Calculated properties

GaAlNP (No. 156) was studied in SCAN+rVV10, where its computed band gap equals 0.00 eV.
Within DFT (r2SCAN), MoNiAl2 (No. 225) (+3% biaxial (001) strain at constant perpendicular cell length) (remark: doubtful) is found to have an energy relative to the unstrained cell of 26.14 meV/atom.
Within DFT (r2SCAN), calcium pyrovanadate (No. 2) (+3% strain along the [010] axis, no transverse cell relaxation) is found to have an energy relative to the unstrained cell of 5.081 meV/atom and a uniaxial stress, positive in tension of 3.996 GPa.
Within DFT (r2SCAN), BaCaGe4O10 (P1) is found to have a volume of 12.1 Å³ per atom.
Within PET-OMAD-S (machine-learned potential), NaLiTeO4 (I-4) (+2.4% uniaxial strain along [110], other dimensions held) is found to have an energy relative to the unstrained cell of 1.455 meV/atom and a uniaxial stress, positive in tension of 1.100 GPa.
Within DFT (r2SCAN), Sn2SeS3 (No. 166) (under biaxial strain of +2.4% in the (0001) plane) is found to have a volume of 25.5 Å³ per atom.
D019 Fe3Sn (P63/mmc) (+1.8% shear strain between [11-20] and [0001]) was studied in DFT (PBEsol), where its density of states within about 0.2 eV of the Fermi level equals 0.646 states/eV per atom, its spin polarisation near the Fermi level equals -8.43 %, its largest spin moment on one atom equals 2.241 μB, its energy relative to the unstrained cell equals 0.877 meV/atom and its shear stress equals 1.179 GPa. Experimentally, unstrained Fe3Sn (P63/mmc) has an ordered moment of 2.2 μB (for Fe, saturation magnetisation).
stannite copper cadmium tin selenide (No. 121) (+4.5% axial strain in the [001] direction) was studied in hybrid DFT (HSE06), where its computed band gap equals 0.68 eV. When unstrained Cu2CdSnSe4 (I-42m) is measured, the band gap is 0.96 eV.
YNiGa (No. 187) was studied in MACE-MPA-0 (machine-learned potential), where its bulk modulus equals 90 GPa.
Within DFT (r2SCAN), PoGa2Se4 (No. 87) is found to have a mean electron mass of 0.27 electron masses.
wolframite-type gallium tantalate (No. 13) (under biaxial strain of +2.4% in the (001) plane) was studied in B3LYP, where its lowest optical phonon at the zone centre (negative if imaginary) equals 102.9 cm⁻¹.
RbLuTe2 (R-3m) was studied in DFT (r2SCAN), where its computed smallest direct gap equals 2.579 eV.
Pt3Ge2 (No. 164) was studied in DFT (r2SCAN), where its computed band gap equals 0.00 eV.
Ba3SnS4 (No. 25) was studied in PET-OMAD-S (machine-learned potential), where its shear modulus (Hill average) equals 19.04 GPa, its Young's modulus (Hill average) equals 49.65 GPa, its Poisson's ratio (Hill average) equals 0.304, its longitudinal speed of sound in a polycrystal equals 3.871 km/s, its transverse speed of sound in a polycrystal equals 2.055 km/s and its elastic Debye temperature equals 219.2 K.
VW (No. 11) was studied in PET-OMAD-S (machine-learned potential), where its volume equals 14.4 Å³ per atom.
Sr2HgI4 (R-3m) (on the lattice of Ca2HgI4) was studied in hybrid DFT (HSE06), where its computed smallest direct gap equals 3.677 eV.
Within hybrid DFT (HSE06), Be2Cd3SSe4 (No. 44) is found to have a computed smallest direct gap of 2.337 eV.
Cd4SnS3Se2 (No. 44) was studied in DFT (PBEsol), where its lowest optical phonon at the zone centre (negative if imaginary) equals 48.16 cm⁻¹.
MgIrZn (No. 38) was studied in DFT (PBEsol), where its energy of formation equals -0.28 eV per atom.
Within DFT (PBEsol), In2AsN (P4/mmm) is found to have a density of states within about 0.2 eV of the Fermi level of 0.460 states/eV per atom and a mean Fermi velocity of 5.383 10⁵ m/s.
Within hybrid DFT (HSE06), zinc(II) selenide (No. 156) (under biaxial strain of +2% in the (0001) plane) is found to have a computed smallest direct gap of 2.247 eV. As measured, unstrained ZnSe (zincblende, F-43m) has a band gap of 2.67 eV.
Within DFT (PBEsol), SrIrGe2 (R-3m) (+2.25% biaxial strain in the (0001) plane) is found to have a volume of 21.1 Å³ per atom.
Ta3Mo5 (No. 115) was studied in hybrid DFT (HSE06), where its density of states within about 0.2 eV of the Fermi level equals 0.416 states/eV per atom.
ZrMg2Ga (I4/mmm) was studied in OFR2, where its energy of formation equals -0.11 eV per atom.